Simulation summary

With r2SCAN, we obtain for MnFeCo2Ni4 [Pmm2] (remark: doubtful: it includes the strain energy of another functional's geometry) an E_f of -0.09 eV/atom.
Calculations on MgCdGe2O4 [Pm] (same cell size and shape as MgCdSn2O4) with r2SCAN yield a directional harmonic mean hole mass ⟨1/m_h*⟩⁻¹ of 1.085 m0.
With r2SCAN, we obtain for SrNb2O6 [P4/mmm] ((001)-plane biaxial strain: +0.75%) a computed direct band gap of 2.609 eV. Experimentally, unstrained SrNb2O6 (P21/c) has a band gap of 4.18 eV (powder, UV-vis diffuse reflectance absorption edge).
Calculations on Li2CdSiO4 [C2221] (+0.5% uniaxial strain along [001]) with PBE yield a distance from cadmium to the furthest atom in its first coordination sphere of 2.234 Å and a mean strain normal to the load axis of -0.169 %.
With Stillinger-Weber (force field), we obtain for ordered CdS0.6Se0.4 [R3m] an average volume per atom of 25.9 Å³/atom.
Calculations on ZrNbCN [R3m] with revTPSS (remark: doubtful: it includes the strain energy of another functional's geometry) yield an E_f of -1.22 eV/atom.
Calculations on ordered Ga0.75Al0.25N [Pmc2_1] (-1.5% [100] uniaxial strain) with PET-OMAD-S (machine-learned potential) yield a total energy per atom referenced to zero strain of 2.311 meV per atom and a stress along the uniaxial loading direction (positive for tension) of -4.329 GPa.
Calculations on CoSnO3 [R-3] with PBE (remark: not the ground state; doubtful) yield a density of states N(E) averaged over approximately E_F ± 0.2 eV of 0.060 states/eV per atom.
Calculations on Sr2ZrPbO6 [Pmm2] with SevenNet-0+D3(BJ) (machine-learned potential) yield a min. optical phonon freq. at Γ (imag. as negative) of -44.42 cm-1.
With PBE, we obtain for C54 TiSi2 [Fddd] (-2.4% [010] uniaxial strain) a total energy per atom referenced to zero strain of 8.430 meV per atom and a stress along the uniaxial loading direction (positive for tension) of -8.094 GPa.
Calculations on ordered Si0.5Ge0.4Sn0.1 [R3m] with rev-vdW-DF2 yield a density of states N(E) averaged over approximately E_F ± 0.2 eV of 0.074 states/eV per atom.
Calculations on CoPdSi2 [P2_1] (+2.4% axial strain along [100] at fixed cross-section) with LDA yield a density of states N(E) averaged over approximately E_F ± 0.2 eV of 0.421 states/eV per atom, a total energy per atom referenced to zero strain of 5.961 meV per atom and a stress along the uniaxial loading direction (positive for tension) of 6.168 GPa.
Calculations on K3PBr6 [Fm-3m] with SevenNet-0 (machine-learned potential) yield an average volume per atom of 37.1 Å³/atom.
Calculations on Co2WMoO8 [C2/m] with PBE+U yield an average volume per atom of 13.8 Å³/atom.
Calculations on Pt3NiSiGe3 [Pm] with PBEsol yield an average volume per atom of 15.1 Å³/atom.
Calculations on ordered In0.5Sc0.5N [Cm] with r2SCAN (remark: without LO-TO splitting) yield a highest phonon wavenumber at q = 0 (without LO–TO splitting) of 637 cm-1.